Calculated properties

r2SCAN meta-GGA predicts that In6S7 (hexaindium heptasulfide) (No. 11) (-0.75% biaxial strain in the (001) plane) has an atomic volume of 23.3 Å^3/atom. As measured, unstrained In6S7 (P21/m) has a volume of 22.86 Å³/atom (diffraction).

GGA-PBEsol predicts that Cd2HgS3 (Imm2) has an atomic volume of 25.1 Å^3/atom.

r2SCAN meta-GGA gives ordered Mg0.25Cd0.75Te (No. 25) an atomic volume of 34.9 Å^3/atom.

PET-MAD-S 1.6 (machine-learned potential) predicts that monoclinic aluminum niobate has an atomic volume of 11.8 Å^3/atom.

OFR2 predicts that Li3MgO (No. 221) has an atomic volume of 13.5 Å^3/atom.

r2SCAN meta-GGA predicts that Ag2NiCu2Al5 (No. 8) has an atomic volume of 14.9 Å^3/atom.

rev-vdW-DF2 predicts that HfTa2SnSe8 (P2/m) has an atomic volume of 24.5 Å^3/atom.

r2SCAN meta-GGA gives InGaMgO4 (No. 160) (+0.8% biaxial strain in the (0001) plane) an atomic volume of 11.8 Å^3/atom.

PET-OMat-S+D3(BJ) (machine-learned potential) predicts that Sb2TeSeS (No. 12) has an atomic volume of 27.4 Å^3/atom.

GGA-PBEsol gives ordered Ge0.5Si0.5C (No. 25) an atomic volume of 11.6 Å^3/atom.

MACE-MPA-0 (machine-learned potential) predicts that ordered In0.25Al0.75As (No. 47) has an atomic volume of 19.7 Å^3/atom.

HSE06 hybrid DFT gives TiZnSn (P63/mmc) an atomic volume of 18.0 Å^3/atom.

GGA-PBEsol predicts that Ni2AuSn4 (No. 166) has an atomic volume of 19.4 Å^3/atom.

SevenNet-0 (machine-learned potential) gives ordered EuMg0.25Zn0.75Ge (No. 44) an atomic volume of 23.6 Å^3/atom.

MACE-MPA-0+D3(BJ) (machine-learned potential) predicts that nitronium nitrate (N2O5) (P63/mmc) (at 2 GPa) has an atomic volume of 11.5 Å^3/atom. Experimentally, N2O5 (P63/mmc) at ambient pressure has a volume of 11.89 Å³/atom (diffraction).

rigid-ion Morse (force field) gives MgZn7O8 (Cm) (+1.6% biaxial strain in the (100) plane) an atomic volume of 11.8 Å^3/atom.

DFT-LDA gives RbHfBr3 (No. 194) an atomic volume of 28.0 Å^3/atom.

r2SCAN meta-GGA predicts that B2 RuGa (No. 221) (+1.5% biaxial strain in the (001) plane) has an atomic volume of 13.7 Å^3/atom. In the lab, unstrained RuGa (Pm-3m) shows a volume of 13.64 Å³/atom (diffraction).

r2SCAN+D3(BJ) predicts that CdI2-type tin diselenide (-0.75% biaxial strain in the (10-10) plane) has an atomic volume of 26.0 Å^3/atom. Measurements on unstrained SnSe2 (P-3m1) find a volume of 25.64 Å³/atom (diffraction).

DFT-LDA gives 3R-CaSi2 (R-3m) an atomic volume of 21.3 Å^3/atom. In experiments on CaSi2 (P-3m1), the volume is 22.25 Å³/atom (diffraction).

r2SCAN meta-GGA predicts that TaV6 (No. 139) has an atomic volume of 14.0 Å^3/atom.

SevenNet-l3i5+D3(BJ) (machine-learned potential) gives C16H11ClO (No. 1) an atomic volume of 9.8 Å^3/atom. In experiments on it, the volume is 10.22 Å³/atom (100 K, diffraction).

HSE06+D3 predicts that FeN3O3Br (No. 186) (at 3 GPa) has an atomic volume of 15.4 Å^3/atom.

MACE-MPA-0 (machine-learned potential) gives V2Co4PtGeSi4 (No. 107) an atomic volume of 11.8 Å^3/atom.

r2SCAN+D3(BJ) gives AsSeF (P21) an atomic volume of 20.9 Å^3/atom.

r2SCAN meta-GGA gives CdGa4O7 (No. 15) an atomic volume of 13.4 Å^3/atom.

PET-OMat-S (machine-learned potential) predicts that perovskite potassium zinc fluoride (-1.2% biaxial strain in the (110) plane) has an atomic volume of 13.9 Å^3/atom. As measured, unstrained KZnF3 (Pm-3m) has a volume of 13.29 Å³/atom (diffraction).

r2SCAN meta-GGA predicts that CoNi5Ge3 (No. 38) (remark: doubtful) has an atomic volume of 11.6 Å^3/atom.

r2SCAN meta-GGA predicts that TaVP2O10 (No. 99) has an atomic volume of 11.6 Å^3/atom.

PET-OMAD-S (machine-learned potential) gives ScV2In4 (I4/mmm) (at 8 GPa) an atomic volume of 17.9 Å^3/atom.

r2SCAN meta-GGA predicts that MnFe11Ir4 (No. 221) (-0.8% biaxial strain in the (001) plane) has an atomic volume of 12.8 Å^3/atom.

PET-OMat-S (machine-learned potential) predicts that AgCu8 (No. 148) has an atomic volume of 12.5 Å^3/atom.